We ran PET-OMAD-S (machine-learned potential) on 4H-Cu and found that its elastic-constant Debye temperature T_D is 355.7 K. In experiments on Cu (phase not stated), the Debye temperature is 315 K (14 to 773 K, calorimetric, fit over the temperature range).
When CdCuZr (space group P-6m2) is calculated with r2SCAN+rVV10, the atomic volume is 17.6 A^3/atom.
We ran CHGNet 0.3.0 (machine-learned potential) on rock-salt CZr (under uniaxial strain of +1% in the [111] direction) and found that its energy difference ΔE with respect to the unstrained lattice is 0.989 meV atom⁻¹ and its longitudinal stress in uniaxial tension (+) or compression (−) is 2.440 GPa.
We ran DFT-HSE06 on CuOSc3 (space group Pm-3m) (remark: without LO-TO splitting) and found that its ω_max(Γ) is 466 cm^-1.
We ran DFT-r2SCAN on CaS3 (space group Aea2) (-2.25% biaxial strain in the (001) plane) and found that its theoretical smallest valence-to-conduction band gap at the same k-point is 1.220 eV.
When In4P3Sb (space group Amm2) is calculated with optB86b-vdW (remark: doubtful: it includes the strain energy of another functional's geometry), the ΔH_f is -0.12 eV/atom.
We ran vdW-DF3-opt1 on C2V2Zr (space group R-3m) and found that its atomic volume is 11.6 A^3/atom.
We ran DFT-PBEsol on MnP2 (space group P6/mmm) (remark: not the ground state) and found that its ΔH_f is 0.37 eV/atom.
We ran DFT-PBEsol on alpha-quartz O2Si (space group P3121) and found that its unit cell dimension a is 4.958 Å, its c lattice constant is 5.452 Å, its volumetric mass density is 2.579 g/cm^3, its mean nearest-neighbor separation is 1.621 Å and its shortest distance between silicon and a neighbouring atom is 1.621 Å. In the lab, it shows a = 4.913, c = 5.405 Å (alpha-quartz, powder XRD) and a density of 2.7 g/cm³ (quartz, specific gravity).
We ran r2SCAN+D3(BJ) on InAlO3 (space group Cmc21) (remark: without LO-TO splitting) and found that its ω_max(Γ) is 804 cm^-1.
We ran DFT-HSE06 on AlGa4N4Sb (space group R3m) and found that its DOS near E_F (about ±0.2 eV) is 0.089 states/eV per atom.
When AlNbO6Sr2 (space group I4/m) (under uniaxial strain of +1.2% in the [110] direction) is calculated with DFT-r2SCAN (remark: doubtful; without LO-TO splitting), the ω_max(Γ) is 844 cm^-1.
When CsInS2 (space group R-3m) is calculated with DFT-r2SCAN, the m_h* (harmonic average over directions) is 0.751 mₑ.
When monoclinic SiAs (space group C2/m) (at 1.5 GPa) is calculated with PET-OMat-S+D3(BJ) (machine-learned potential) (remark: without LO-TO splitting), the ω_max(Γ) is 514 cm^-1.
When Cu4HfMg (space group F-43m) is calculated with optPBE-vdW, the bulk modulus B is 116 GPa.
When RbBaBi (space group P63/mmc) is calculated with AM05, the frequency of the lowest Γ-point optical mode (negative values denote imaginary frequencies) is 51.68 cm^-1.
When Ru2Al3 (space group I4/mmm) is calculated with MACE-MPA-0 (machine-learned potential) (remark: without LO-TO splitting), the ω_max(Γ) is 361 cm^-1.
We ran DFT-PBEsol on AlSnZr6 (space group P4/mmm) and found that its theoretical band gap E_g is 0.00 eV.
When MnGa2S4 (space group I-4) is calculated with r2SCAN+rVV10, the largest single-site spin moment (m_max) is 4.333 μ_B.
We ran r2SCAN+rVV10 on TaNb2Mn (space group Immm) (on the lattice of HfNb2Mn) and found that its DOS near E_F (about ±0.2 eV) is 0.588 states/eV per atom and its mean Fermi velocity ⟨v_F⟩ is 5.092 10⁵ m/s.
We ran SevenNet-0 (machine-learned potential) on CGaOSc (space group R-3m) and found that its bulk modulus B is 150 GPa.
We ran TM on Ag4OS5 (space group C2) (remark: doubtful: it includes the strain energy of another functional's geometry) and found that its ΔH_f is 0.21 eV/atom.
When AuHfZn (space group P-6m2) is calculated with DFT-HSE06, the theoretical band gap E_g is 0.00 eV.
We ran rVV10 on 2H-Te2V (remark: without LO-TO splitting) and found that its ω_max(Γ) is 272 cm^-1.